Calculated properties

We ran N12 on W₂GaAlSc₂O₁₂ [P-3] and found that its directionally averaged hole effective mass (harmonic mean) is 1.108 m0.

We ran DFT-HSE06 on Zn₂HgCd₂Te₅ [R3m] and found that its average volume per atom is 32.8 Å3/atom.

When KH₂N [P2₁/m] is calculated with DFT-r2SCAN, the lattice constant a is 4.553 angstrom, the lattice constant b is 3.753 angstrom, the c is 6.170 angstrom, the mass density is 1.745 g cm⁻³, the mean nearest-neighbour distance is 1.454 angstrom and the angle β between the conventional lattice vectors a and c is 95.83 degrees. In experiments on it, a = 4.586, b = 3.904, c = 6.223 Å (on the paper's own axes) and the density is 1.62 g/cm³.

When Ni₂ZrSi₂ [I4/mmm] (-1.5% biaxial strain in the (110) plane) is calculated with optB86b-vdW, the DOS within ~0.2 eV of E_F is 0.562 states/eV per atom, the strain energy is 6.336 meV per atom and the mean biaxial stress (tension positive) is -4.926 GPa.

When ZnBaGe [P6₃/mmc] is calculated with OFR2 (remark: doubtful: it includes the strain energy of another functional's geometry), the ΔE_f is -0.56 eV per atom.

When ordered Mg₀.₅Zn₀.₅Se [R-3m] (+2% biaxial strain in the (0001) plane, other dimensions held) is calculated with DFT-HSE06, the calculated minimum direct band gap is 1.488 eV.

We ran PET-OMat-S (machine-learned potential) on Rh₂IrYC [P4/mmm] and found that its C44 is 87.44 GPa, its Poisson's ratio (Hill) is 0.340, its speed of sound (longitudinal, polycrystalline) is 5.200 km/s, its speed of sound (shear waves, polycrystal) is 2.564 km/s and its Debye temperature Θ_D from the average sound velocity is 349.9 K.

We ran DFT-PBEsol on Co2PbGe2 [P-3m1] and found that its C33 is 319.0 GPa, its C44 is 42.52 GPa, its Poisson's ratio (Hill) is 0.418, its speed of sound (longitudinal, polycrystalline) is 3.922 km/s, its speed of sound (shear waves, polycrystal) is 1.473 km/s and its Debye temperature Θ_D from the average sound velocity is 198.1 K.